Calculated properties

With PBEsol, we obtain for AlScLa₂O₆ (R3̄, rhombohedral) (-0.5% uniaxial strain parallel to [11̄00]) a m_e* of 0.91 m_e.

With CHGNet 0.3.0 (machine-learned potential), we obtain for BiFe₂LaO₆ (R32, rhombohedral) a C44 of 40.42 GPa, a VRH Poisson's ratio of 0.342, a v_L (polycrystal) of 5.030 km/s, a transverse acoustic velocity v_T in polycrystalline form of 2.464 km/s and a Debye characteristic temperature from elastic data of 356.0 K.

Calculations on CaMn2PAs (I4mm) with PBEsol yield a density of 5.439 g/cc, an average nearest-neighbour interatomic distance of 2.420 angstrom, an a-axis length of 3.803 angstrom, a length of lattice vector c of 10.80 angstrom and a Mn-site bond length averaged over the 4 nearest neighbours of 2.298 angstrom.

With PBEsol, we obtain for ordered Mg₀.₂₅Zn₀.₇₅S (P3m1, trigonal) ((0001) in-plane biaxial strain of +1.5%, no out-of-plane cell relaxation) a lowest q = 0 optical phonon frequency ν_opt (minus sign if imaginary) of 52.32 cm^-1.

When Sn3La (Pm-3m) is measured, the bulk modulus is 51.5 GPa (295 K, from elastic constants of the neutron phonon dispersion). With r2SCAN, we obtain for AuCu3-type Sn₃La a compression modulus of 59 GPa.

With WC, we obtain for SnGe2Si3N8 (C2) (+2% biaxial strain in the (001) plane, other dimensions held) a calculated minimum direct band gap of 2.158 eV.

Measurements on Cr2O3 (R-3c) find an ordered moment of 2.8 μB (corundum, for Cr, neutron diffraction). Calculations on Cr2O3 (R-3c) with PBEsol+U yield a largest local magnetic moment (spin contribution) of 2.463 μ_B.

With LDA, we obtain for InBNSb (P3m1) (+1.2% biaxial strain in the (0001) plane) a V/N of 16.9 Å³ per atom.